Calculated properties

With PBEsol, we obtain for AlBN2 (P-4m2, #115) ([001]–[100] shear strain: +3%) a ν (Hill average) of 0.224, a speed of sound (longitudinal, polycrystalline) of 12.25 km s⁻¹, a polycrystalline shear wave velocity of 7.308 km s⁻¹ and a θD from elastic constants of 1203 K.
With PBEsol, we obtain for cubic BN a volume per atom of 5.9 Å³ per atom. When it is measured, the volume is 5.91 Å³/atom (diffraction).
With LDA, we obtain for rock-salt CsF (Fm-3m, #225) ((001) in-plane biaxial strain of -3%) a harmonic mean of the directional hole effective masses of 1.380 m0, an E_strained − E_unstrained of 12.18 meV atom⁻¹ and a mean in-plane normal stress in the tension-positive convention of -2.864 GPa.
Calculations on Ag2In3 (P-3m1) with PBE yield a calculated band gap of 0.00 eV.
With PBEsol, we obtain for ScInN2 (P4/mmm) (1 + 1 superlattice) a G_VRH of 121.0 GPa, a Young's modulus (Voigt–Reuss–Hill average) of 300.6 GPa, a ν (Hill average) of 0.242, a speed of sound (longitudinal, polycrystalline) of 7.371 km s⁻¹, a polycrystalline shear wave velocity of 4.298 km s⁻¹ and a θD from elastic constants of 621.7 K.
Calculations on wurtzite BeS (P63mc, #186) with PBE+D3(BJ) yield a CBM effective mass of 0.42 m0.
Calculations on zinc-blende CdTe (F-43m, #216) with mBJ yield a harmonic mean of the directional hole effective masses of 0.296 m0. Experiment gives it a hole mass of 0.75 m_e (zincblende).
Calculations on Al3PSb2 (I-4m2, #119) with PBEsol yield a volume per atom of 26.1 Å³ per atom.
With PBEsol, we obtain for ScAlN2 (P3m1, #156) a C33 of 172.9 GPa, a C44 of 74.18 GPa, a ν (Hill average) of 0.330, a speed of sound (longitudinal, polycrystalline) of 8.504 km s⁻¹, a polycrystalline shear wave velocity of 4.288 km s⁻¹ and a θD from elastic constants of 621.4 K.
With LDA, we obtain for KTlO2 (R-3m) a calculated minimum direct band gap of 1.181 eV.
Calculations on fluorite-type SrCl2 (Fm-3m) with PBE+D3(BJ) yield a volume per atom of 28.5 Å³ per atom. Experimentally, SrCl2 (Fm-3m) has a volume of 28.30 Å³/atom (diffraction).
With WC, we obtain for Ga2AlP2Sb (I-4m2, #119) a CBM effective mass of 0.10 m0.